Computed values

We ran GGA-PBEsol on hexagonal Nb2Cu3Ag (space group P-6m2, hexagonal) and found that its density of states within about 0.4 eV of the Fermi level is 0.387 states/eV per atom, its highest zone-centre vibration of the computed cell is 271.0 cm⁻¹ and its energy of mixing from NbCu2 and NbAg2 in the P6/mmm structure is 37.36 meV/atom.

When sinoite (Si2N2O) (biaxial ε_∥ = +3%, (001) plane) is calculated with GGA-PBEsol, the volume is 13 Å³ per atom. Experiment gives unstrained Si2N2O (Cmc21) a volume of 11.82 Å³/atom (diffraction).

When B3 AlAs is calculated with GGA-PBEsol, the mean lattice thermal conductivity at 300 K is 73.56 W/(m K) and the mean lattice thermal conductivity at 300 K with a single isotope of each element is 73.56 W/(m K). Experiment gives it a thermal conductivity of 0.8 W/(cm K), or 80 W/(m K) (zincblende).

We ran rVV10 on Ge2SSeTe2 (space group P3m1) and found that its bulk modulus is 35 GPa.

We ran HSEsol on ScZr4Cd (space group Cmmm) (remark: doubtful: it relaxed to a cell whose proportions differ from the given one's by over 8%; without LO-TO splitting) and found that its highest zone-center phonon is 214 cm⁻¹.

We ran r2SCAN-L on tetragonal ordered Al2Sn0.5Si0.5S (space group I-4, tetragonal) and found that its volume is 23 Å³ per atom.

When tetragonal In4Sb3Se (space group I-42m, tetragonal) is calculated with SevenNet-0 (machine-learned potential), the formation energy is -0.2 eV per atom.

When orthorhombic Ir2PdMg3 (space group Cmmm, orthorhombic) is calculated with HSE, the volume is 15 Å³ per atom.

We ran HSE12 on ZrCo2P2 (space group I4/mmm) and found that its density of states within about 0.2 eV of the Fermi level is 0.219 states/eV per atom, its spin polarisation near the Fermi level is -21.97 % and its largest spin moment on one atom is 0.987 μB.

We ran rVV10 on monoclinic FeV2S6 (space group C2/m, monoclinic) (remark: without LO-TO splitting) and found that its highest zone-center phonon is 450 cm⁻¹.

We ran GGA-PBEsol on Rh2InSn3 (space group Fmm2) and found that its lowest optical phonon at the zone centre (negative if imaginary) is 83.30 cm⁻¹.

We ran r²SCAN on CaNiBN (space group P4/nmm) (remark: without LO-TO splitting) and found that its highest zone-center phonon is 1257 cm⁻¹.

We ran r²SCAN on Al5P2As2Bi (space group R3m) (-0.5% biaxial strain in the (0001) plane) and found that its strain normal to the (0001) plane is 0.253 %.

We ran r²SCAN on monoclinic ordered Al0.5In1.5SSe2 (space group Cm, monoclinic) (remark: doubtful) and found that its hole mass (harmonic mean over directions) is 0.523 m_e.

We ran rVV10 on As3PTe6 (space group Pm) (remark: doubtful: the cells may differ in a second way, such as a distortion that only some of them made, so their differences needn't come from the stated change) and found that its calculated band gap is 0.0 eV.

We ran HSE on VPt2Ni2 (space group C2/m) and found that its lowest optical phonon at the zone centre (negative if imaginary) is 123.0 cm⁻¹.

We ran MACE-MPA-0 (machine-learned potential) on rhombohedral Y6NbS12 (space group R-3, rhombohedral) and found that its elastic constant C44 is 17.55 GPa, its Poisson's ratio (Hill average) is 0.374, its longitudinal speed of sound in a polycrystal is 4.605 km/s, its transverse speed of sound in a polycrystal is 2.062 km/s and its elastic Debye temperature is 241.6 K.

When rhombohedral ordered Sr1.75Ca0.25As (space group R3m, rhombohedral) is calculated with PET-MAD-S 1.6 (machine-learned potential), the volume is 43 Å³ per atom.

We ran r2SCAN+D3(BJ)-ATM on cubic K2TiRuC6 (space group Fm-3m, cubic) and found that its volume is 14 Å³ per atom.

When monoclinic MoSSe (space group Cm, monoclinic) (biaxial ε_∥ = +2.25%, (100) plane) is calculated with r2SCAN+D3(BJ), the lattice constant a is 12.66 Å, the lattice constant b is 3.310 Å, the lattice constant c is 5.718 Å, the density is 5.787 g/cm³, the mean distance to the nearest neighbour is 2.455 Å and the shortest distance from Se to its first shell of neighbours is 2.541 Å.

When tetragonal V4MoAl (space group P4/mmm, tetragonal) (under an applied pressure of 4 GPa) is calculated with HSE, the density of states within about 0.2 eV of the Fermi level is 0.526 states/eV per atom.

When MgZr3Pt2AgAl2 (space group Amm2) is calculated with GGA-PBEsol, the elastic Debye temperature is 326.5 K.

We ran rVV10 on rhombohedral NbS2 (space group R-3m, rhombohedral) (remark: without LO-TO splitting) and found that its highest zone-center phonon is 376 cm⁻¹. Experiment gives NbS2 (3-layer polytype, R3m) a highest zone-centre phonon of 450 cm⁻¹ (Raman spectroscopy).

We ran LDA on triclinic Ge3Se4O2 (space group P1, triclinic) (biaxial ε_∥ = +2.4%, (010) plane) and found that its volume is 22 Å³ per atom.